Measurements on unstrained Sb2Se3 (Pnma) find a volume of 26.92 Å³/atom (diffraction). DFT-LDA gives Sb2Se3 (antimony(III) selenide) (Pnma) (-2% isotropic strain within the (100) plane) a volume of 25.8 Å³/atom.
MEAM (force field) predicts that Co6Cu (R-3m) (-1% isotropic strain within the (0001) plane) has a volume of 11.1 Å³/atom.